Calculations on Ru4Al3Ge (P4/mmm) with HSE yield a volume of 13.2 Å³/atom.
Calculations on ZrPd2Au (I4/mmm) with r²SCAN yield a volume of 16.7 Å³/atom.
With PET-OMAD-S (machine-learned potential), we obtain for NbMo$_2$Rh (#40) a volume of 15.5 Å³/atom.
With SCAN+rVV10, we obtain for Mo$_6$As$_5$P (#189) a volume of 15.5 Å³/atom.
Calculations on HfPtSSe$_3$ (#156) (+4.5% biaxial strain in the (0001) plane) with HSE06+D3 yield a volume of 24.0 Å³/atom.
With vdW-DF3-opt2, we obtain for HfZr$_2$ (#191) a volume of 22.0 Å³/atom.
Calculations on TiPdGe (P-62m) (-1% uniaxial strain along [11-20]) with N12 yield a volume of 15.1 Å³/atom. Measurements on unstrained TiPdGe (P-62m) find a volume of 15.52 Å³/atom (293 K, diffraction).
With r2SCAN+D3(BJ), we obtain for SnPtMo$_2$S$_8$ (#187) a volume of 19.4 Å³/atom.
Calculations on Na2CuAg3Cl6 (C2) (-3.6% biaxial strain in the (100) plane) with r²SCAN (remark: doubtful: the cell's symmetry or starting geometry may have kept it from a lower structure) yield a volume of 25.4 Å³/atom.
Calculations on ordered Mg$_{0.2}$Cd$_{0.8}$Se (#160) (+2.4% biaxial strain in the (0001) plane) with HISS yield a volume of 28.8 Å³/atom.
With HSE, we obtain for TiRuV$_2$N$_4$ (#156) a volume of 10.3 Å³/atom.
Calculations on ordered AlTe$_{0.5}$Se$_{0.5}$ (#187) with DFT-LDA yield a volume of 26.7 Å³/atom.
With PET-OMat-S (machine-learned potential), we obtain for TlNaCu$_2$Se$_2$ (#164) a volume of 22.4 Å³/atom.
With HSE, we obtain for ScPd$_2$Ag (#123) a volume of 16.4 Å³/atom.
With GGA-PBEsol, we obtain for ordered FrAu$_3$Se$_{1.5}$S$_{0.5}$ (#8) a volume of 30.1 Å³/atom.
Calculations on GeSe$_2$ (germanium(IV) selenide) (#20) with r²SCAN yield a volume of 30.8 Å³/atom.
Calculations on ordered Zr$_{0.25}$Ti$_{0.75}$C (#221) with PET-OMAD-S (machine-learned potential) yield a volume of 10.7 Å³/atom.
With r²SCAN, we obtain for chalcopyrite AgTlSe$_2$ (-1.5% biaxial strain in the (100) plane) a volume of 29.0 Å³/atom. Experimentally, unstrained AgTlSe2 (P-31m) has a volume of 28.01 Å³/atom (diffraction).
With optPBE-vdW, we obtain for V3S2Se3Te (Cm) a volume of 21.2 Å³/atom.
Calculations on SrHf2Pt2 (I4/mmm) with DFT-LDA yield a volume of 22.2 Å³/atom.
With r²SCAN, we obtain for ordered Na$_{1.5}$Li$_{0.5}$ZnGeSe$_4$ (#1) a volume of 26.4 Å³/atom.
With PET-OMat-S+D3(BJ) (machine-learned potential), we obtain for AlB$_4$N$_5$ (#160) a volume of 6.7 Å³/atom.
With GGA-PBEsol, we obtain for Pb2Sn4Te3Se3 (C2/m) (remark: doubtful: it relaxed to a cell whose proportions differ from the given one's by over 8%) a volume of 29.3 Å³/atom.
With r²SCAN, we obtain for foordite (tin niobate) (-3% biaxial strain in the (001) plane) a volume of 12.6 Å³/atom. Measurements on unstrained SnNb2O6 (C2/c) find a volume of 12.87 Å³/atom (diffraction).
With EAM (force field), we obtain for Ti$_5$MoCo$_4$ (#123) a volume of 14.7 Å³/atom.
Calculations on ScSnIO$_6$ (#149) (-1.2% biaxial strain in the (0001) plane) with GGA-PBEsol yield a volume of 13.9 Å³/atom.
With DFT-LDA, we obtain for Ti$_3$InAl$_2$ (#123) a volume of 16.1 Å³/atom.
With r2SCAN+SOC, we obtain for Pt$_3$Pd (#139) a volume of 15.2 Å³/atom.
Calculations on RbClF6 (R-3m) with r2SCAN+D3(BJ)-ATM yield a volume of 15.4 Å³/atom.
Calculations on NbTi3Sb2P2 (P3m1) (+3% uniaxial strain along [0001]) with GGA-PBEsol yield a volume of 17.8 Å³/atom.
Calculations on Mg2Si (Fm-3m) (+2.4% uniaxial strain along [001]) with r2SCAN+rVV10 yield a volume of 21.4 Å³/atom. When unstrained Mg2Si (Fm-3m) is measured, the volume is 21.34 Å³/atom (diffraction).
With GGA-PBEsol, we obtain for In2Ga3As4Sb (R3m) (-1% biaxial strain in the (0001) plane) a volume of 25.7 Å³/atom.